## Sr2SnZrO6 (Pmm2), at 12 GPa
rigid-ion Morse (force field) results
remark: doubtful
volume per atom: 13.1 Å³ per atom

## orthorhombic LaMn5As3 (Cmcm)
GGA-PBE results
volume per atom: 15.8 Å³ per atom

## L12 AgPt3
EAM (force field) results
volume per atom: 15.1 Å³ per atom
experiment: volume = 14.83 Å³/atom (diffraction)

## trigonal CsRbZrF6 (P-3m1)
MACE-MPA-0 (machine-learned potential) results
volume per atom: 20.5 Å³ per atom

## orthorhombic AlTaO4 (Cmc21), ε_biax = -0.75% in the (001) plane
r²SCAN results
volume per atom: 11.8 Å³ per atom
experiment: unstrained AlTaO4 (C2/m): volume = 11.73 Å³/atom (diffraction)

## orthorhombic In2AlGaN2As2 (Fmm2)
GGA-PBEsol results
volume per atom: 18.3 Å³ per atom

## Ga2AlBAs4 (P3m1), -1.5% uniaxial strain along [1-100]
GGA-PBE results
volume per atom: 21.1 Å³ per atom

## cubic MnS (Fm-3m)
DFT-LDA results
remark: not the ground state
volume per atom: 14.7 Å³ per atom
experiment: volume = 17.82 Å³/atom (diffraction)

## CuPt-ordered Ga2PAs (R3m)
GGA-PBEsol results
volume per atom: 21.3 Å³ per atom

## CoTiNi2Ge4 (Pm), +1% biaxial strain in the (100) plane
GGA-PBEsol results
volume per atom: 14.1 Å³ per atom

## willemite-II Si3N4, ε_biax = +3% in the (001) plane
PET-OMAD-S+D3(BJ) (machine-learned potential) results
volume per atom: 9.7 Å³ per atom
experiment: unstrained Si3N4 (P63/m): volume = 10.39 Å³/atom (150 K, diffraction)

## rhombohedral GaSnO2 (R-3m), 7.5 GPa
r²SCAN results
volume per atom: 12.2 Å³ per atom

## tetragonal K3NbO8 (I-42m)
SevenNet-0 (machine-learned potential) results
volume per atom: 16.3 Å³ per atom

## trigonal AuCuSn2 (P-3m1)
r²SCAN+SOC results
volume per atom: 20.6 Å³ per atom

## baddeleyite (ZrO2), ε_biax = +0.8% in the (010) plane
MACE-MPA-0 (machine-learned potential) results
volume per atom: 12.4 Å³ per atom
experiment: unstrained ZrO2 (P21/c): volume = 11.70 Å³/atom (diffraction)

## orthorhombic Rb2Ag8Te3Se3 (Pmm2)
MACE-MPA-0 (machine-learned potential) results
volume per atom: 27.5 Å³ per atom